Calculated properties

Ge2CN4 [Aea2], lattice parameters set to Si2CN4 values
functional: PBE0@PBE
calculated smallest direct gap: 5.811 eV

CdZnGa4O8 [F-43m]
functional: HSE06@PBE
calculated smallest direct gap: 3.603 eV

brownmillerite Sr2In2O5 [Ima2]
functional: PBE+D3(BJ)
calculated smallest direct gap: 1.017 eV

BaSrZr2O6 [P4/mmm], (110) biaxial strain, ε = -1.6%
functional: PBE
calculated smallest direct gap: 3.413 eV

ordered Hf0.5Zr0.5S2 [P-3m1]
functional: HSE06
calculated smallest direct gap: 2.312 eV

GeSi9 [Cm], +1% uniaxial strain along [010]
functional: PBEsol
calculated smallest direct gap: 0.838 eV

Mg2SnGeN4 [Pc], -2% uniaxial strain along [001]
functional: HSE06@PBE
calculated smallest direct gap: 3.004 eV

SnHf2O6 [C222]
functional: HSE06@PBE
calculated smallest direct gap: 5.399 eV

ordered In0.5Ga0.5N [P3m1]
functional: GW (G0W0@PBEsol)
calculated smallest direct gap: 0.998 eV
measured: In0.5Ga0.5N (alloy, wurtzite, P63mc): band gap 1.75 eV (film, 295 K, optical absorption)

w-BN [P63mc]
functional: PBEsol
calculated smallest direct gap: 8.202 eV
measured: BN (hexagonal (h-BN), P63/mmc): smallest direct gap 6.45 eV (film, doped, 300 K, photocurrent excitation spectroscopy)

Sc3TaO7 [C2221]
functional: HSE06
calculated smallest direct gap: 5.071 eV

GeSi5C5Sn [R3], (0001) biaxial strain, ε = +1%
functional: PBE
calculated smallest direct gap: 2.033 eV